DFT results

According to HSE06, orthorhombic SrLaScO4 (space group Cmc21, no. 36) has a calculated least direct gap of 5.40 eV.
At the r2SCAN level, rhombohedral Y2InAs (space group R-3m, no. 166) (spin polarization neglected) shows a calculated band gap of 0.00 eV.
At the PBE level, monoclinic RbMnS2 (space group C2/m, no. 12) shows a largest atomic moment of 3.39 μB, a magnetisation of 0.00 T, a size of the spin polarisation at Fermi level of 0.0 % and a lead of parallel spins over the best other order of -111 meV per magnetic atom.
At the optB86b-vdW level, tetragonal Ti2AgZn (space group P4/mmm, no. 123) shows a volume of 15.8 Å³/atom.
According to PBEsol, KLaHf2S6 (space group C2/m) has a calculated band gap of 1.90 eV.
At the r2SCAN+U+rVV10 level, monoclinic AgFe2OCl5 (space group Cm, no. 8) shows a density of 3.65 g/cm³ and an energy above competing phases of 92 meV/atom.
At the r2SCAN+rVV10 level, orthorhombic LiCrVTe3 (space group Cmc21, no. 36) shows a net moment of 0.00 μB/atom.
At the PBEsol+DMFT at 600 K with no U on the anions level, orthorhombic Li2MnO2 (space group Immm, no. 71) (double counting: following, kelvin: 600) shows a magnetic ions' share of the states at the poorer edge of the gap by DMFT, taken as 0 if there is no gap or a wide band sets it of 0.0 %.
According to PBEsol+DMFT at 600 K with a fixed double counting, paramagnetic, monoclinic Fe2Ni2SiP (space group P21/m, no. 11) (double counting: fixed, kelvin: 600) has a paramagnet's gap by DMFT of 0.0 eV, a mass enhancement by DMFT of 2.5, an electronic heat capacity coefficient γ by DMFT, per formula unit of 51.3 mJ/(mol K²), a paramagnet's largest lasting local moment along one axis by DMFT of 1.0 μB and a largest instantaneous local moment along one axis by DMFT of 1.90 μB.
At the r2SCAN+U level, MoO3 (space group P4bm) (no spin) shows a density of 4.38 g/cm³. Experiment gives MoO3 (Pnma) a density of 4.69 g/cm³ (298 K).
At the r2SCANh level, trigonal Au3In(CN)6 (space group P-31m, no. 162) shows an energy of formation of 0.28 eV/atom.
At the PBE level, tetragonal KCaP (space group P4/nmm, no. 129) shows a volume of 31.7 Å³/atom.
At the r2SCAN+rVV10 level, rhombohedral ordered Hg0.5Cd0.5Se (space group R3m, no. 160) (remark: the crystal is unstable) shows an energy given off on taking up O2 of 2.98 eV per molecule.
According to r2SCAN, tetragonal NaSr4SnSi2 (space group I4/mcm, no. 140) has a volume of 33.5 Å³/atom.
At the r2SCAN level, monoclinic LiB12C2 (space group Pm, no. 6) shows a density of B p states at the Fermi level of 0.175 per eV per atom of any kind.
According to r2SCAN, tetragonal Mn2Au (space group I4/mmm, no. 139) has a volume of 15.6 Å³/atom. As measured, it has a volume of 15.76 Å³/atom (diffraction).
At the r2SCAN level, monoclinic Na2AgBiO4 (space group P21/m, no. 11) shows a density of 6.26 g/cm³, an energy above competing phases of 25 meV/atom and a cohesive energy of 3.51 eV/atom.
At the r2SCAN+rVV10 level, tetragonal Pb2ThTe4 (space group I-42d, no. 122) (spin polarization neglected) shows an energy of formation of -0.83 eV/atom.
According to r2SCAN, orthorhombic Hf3MnIr2 (space group Cmmm, no. 65) has a size of the change of volume for each H atom added of 2.2 Å³.
According to r2SCAN, orthorhombic Rb3CuF5 (space group Immm, no. 71) has an energy of formation of -2.57 eV/atom.
According to HSE06, tetragonal germanium difluoride (space group P41212, no. 92) has a calculated band gap of 5.22 eV.
According to HSE06, rhombohedral barium zirconium borate (space group R-3m, no. 166) has a volume of 13.2 Å³/atom. As measured, BaZr(BO3)2 (R3c) has a volume of 13.07 Å³/atom (diffraction).
According to PBE, Ba2GaTaO6 (space group Fm-3m) has a density of 7.67 g/cm³, an energy above competing phases of 16 meV/atom and a cohesive energy of 6.04 eV/atom.
According to r2SCAN, Cs2ZnClF3 (space group Pnma) has a calculated least direct gap of 5.62 eV.
According to r2SCAN, trigonal Ba3Bi2TeO9 (space group P-3, no. 147) has a net moment of 0.00 μB/atom.
According to HSE06, CsKFe4O7 (space group P312) has an energy of formation of -1.70 eV/atom.
According to HSE06, tetragonal Ag2BaGeS4 (space group I-42m, no. 121) has a calculated least direct gap of 2.09 eV.
At the r2SCAN level, monoclinic potassium dititanate (space group C2/m, no. 12) shows an electronic permittivity by r2SCAN of 3.34.
At the r2SCANh level, tetragonal NaZnAlN2 (space group P42/m, no. 84) shows a calculated band gap of 3.18 eV.
At the r2SCAN+U fit to orders level, orthorhombic AgCoF4 (space group Cmmm, no. 65) shows a magnon bandwidth by the fit to orders of 14 meV, a Curie-Weiss temperature by the fit to orders of 8 K, a magnon speed by the fit to orders of 2.6 km/s and a mean-field Néel temperature by the fit to orders of 71 K.
At the HSE06 level, monoclinic Tl2GeTe3 (space group P21/c, no. 14) shows a calculated band gap of 0.63 eV.
According to r2SCAN, orthorhombic ThMnAl2 (space group Cmcm, no. 63) has a net moment of 0.00 μB/atom.